Task: estimate the PW91 result for Ge2 Pb1 Si1 [P3m1] (pressurized to 6 GPa).
Answer: density of states at the Fermi level 0.212 states/eV per atom and mean Fermi velocity 4.594 10⁵ m/s

Q: What does DFT (PBEsol) give for Au1 Cu2 Ti1 [P4/mmm] ((001) plane strained biaxially by -2%)?
A: The strain normal to the (001) plane is 3.057 %.

Task: estimate the r2SCAN meta-GGA result for N2 Nb1 Zr1 [R-3m] (remark: doubtful).
Answer: energy relative to the P4/mmm order -25.73 meV/atom

Q: What does DFT (PBEsol) give for B1 aluminum nitride ((111) plane strained biaxially by +2%) (remark: without LO-TO splitting)?
A: The top optical phonon is 424 cm-1.
In experiments on AlN (F-43m), the highest zone-centre phonon is 646 cm⁻¹ (film, infrared spectroscopic ellipsometry).

Q: What does DFT (PBEsol) give for Mg1 O4 Sn1 Zn2 [Pm]?
A: The mean electron mass is 0.40 m_e.

Task: estimate the DFT (PBEsol) result for ScH2 (scandium dihydride) [Fm-3m] (fixed LuH2 cell).
Answer: mean distance to the nearest neighbour 2.149 Å and mean distance from the Sc site to its 8 nearest neighbours 2.149 Å

Task: estimate the CHGNet 0.3.0+D3(BJ) (machine-learned potential) result for AlNbO4 [P-4m2] (at 5 GPa).
Answer: volume 9.7 Å³/atom

Q: What does DFT (PBEsol) give for Si4 Ta1 Ti2 V1 [Pmmm] (uniaxial ε_[100] = +2.4%, ε⊥ = 0)?
A: The density of states within about 0.2 eV of the Fermi level is 0.610 states/eV per atom, the energy relative to the unstrained cell is 6.322 meV/atom and the uniaxial stress, positive in tension is 5.984 GPa.